First-principles data

YMg3Ga2 (No. 189) was studied in r2SCAN, where its atomic volume equals 21.0 Å^3/atom.
CuMg2AlSe4 (No. 31) was studied in r2SCAN, where its atomic volume equals 23.9 Å^3/atom.
Cu16Cd7GeSi8S32 (Cm) was studied in HSE06, where its atomic volume equals 19.5 Å^3/atom.
Mg16Sn16BiAs16P15 (No. 5) was studied in HSEsol, where its atomic volume equals 26.0 Å^3/atom.
Within r2SCAN+rVV10, KIn2Sb2 (No. 12) is found to have an atomic volume of 33.7 Å^3/atom.
Within r2SCANh, Ag2GaAlS4 (No. 82) is found to have an atomic volume of 21.3 Å^3/atom.
Within r2SCAN, IrNb15N20 (No. 8) is found to have an atomic volume of 11.2 Å^3/atom.
NaCl-type ThS was studied in r2SCAN, where its atomic volume equals 23.4 Å^3/atom. As measured, it has a volume of 22.93 Å³/atom (diffraction).